First-principles data

Calculations on AsGeY2 (No. 63) with r2SCAN meta-GGA yield a ρ of 5.65 g cm⁻³, an energy above the convex hull of competing phases of 18 meV atom⁻¹, a crystal binding energy relative to isolated atoms of 5.13 eV/atom and a density of states at the Fermi energy of 0.32 per eV per atom. With G0W0@r²SCAN (with r²SCAN's spin-orbit coupling added), we obtain for Ag2Ba2HfSe5 (No. 12) a minimum vertical band gap from one-shot GW with spin-orbit coupling of 1.52 eV and a computed Eg,dir − Eg (G0W0+SOC) of 0.36 eV. Calculations on HgP (R-3m) with r2SCAN meta-GGA yield a ρ of 7.95 g cm⁻³ and a crystal binding energy relative to isolated atoms of 1.91 eV/atom. Calculations on orthorhombic perovskite GaHoO3 with AMSET (on r²SCAN's bands) yield a μe in the photovoltaic cell of 96.3 cm²/(V s) and a hole mobility μp in the solar cell of 3.7 cm²/(V s). Calculations on Br2HN3Sr6 (No. 164) with HSE06 hybrid DFT yield a computed minimum direct band gap of 2.91 eV. Calculations on FeSiO3 (iron(II) metasilicate) (No. 15) with HSE06 hybrid DFT yield a highest magnetic moment on any atom of 3.51 μ_B, a μ0M of 0.00 T and a lowest energy among non-FM spin configurations, referenced to FM of -1 meV per magnetic atom. Calculations on the (100) surface of SrNb4O6 (P4/mmm) with r2SCAN meta-GGA yield a surface energy of 1.40 J m⁻². Calculations on CaIrO3 (Pnma) with r2SCAN meta-GGA yield a ΔEf of -1.86 eV/atom. Calculations on chalcopyrite zinc germanium diphosphide (No. 122) with r²SCAN+rVV10 yield a computed energy band gap of 1.38 eV. Experimentally, it has a band gap of 2.0 eV (single crystal, absorption edge and electroreflectance). With r2SCAN meta-GGA, we obtain for alpha-Be17Ti2 a K0 of 130 GPa. Calculations on FeNi2O6Sb (No. 146) with derived from the RPA on the spins' coupling (on r²SCAN+U's orbitals) yield an energy gain of the best antiparallel spin arrangement over parallel alignment in the random phase approximation of 26 meV per magnetic atom. Calculations on AgAs2In3Se2 (No. 115) with r²SCAN+rVV10 yield a total magnetic moment per atom of 0.00 μ_B/atom. Calculations on CsSbSnTe3 (No. 11) (gap: G0W0, wavelength: 589, thickness: 500) with r²SCAN+rVV10 with independent particles and G0W0's gap, at long wavelengths yield a long-wavelength refractive index (IPA) of 3.43 and a long-wavelength birefringence in the independent-particle approximation of 0.814. With r²SCAN+DMFT at 600 K with a fixed double counting and no 4f levels on trivalent Ce, we obtain for CeFe4Sb12 skutterudite a magnetic-ion contribution to the states at the poorer edge of the DMFT gap (0 if there is no gap or a wide band sets it) of 0.00 %. Calculations on NaGeSbTe3 (P3m1) with G0W0 with the Wannier-Mott model (from r²SCAN) (remark: estimated for the indirect exciton, with the direct one at 1.41 eV, and with the binding by the Wannier-Mott model) yield a computed G0W0+BSE optical gap of 1.25 eV. With r2SCAN meta-GGA, we obtain for HfCoSi (Pnma) a ρ of 10.25 g cm⁻³, an energy above the convex hull of competing phases of -50 meV atom⁻¹, a crystal binding energy relative to isolated atoms of 6.06 eV/atom and a density of states at the Fermi energy of 0.40 per eV per atom.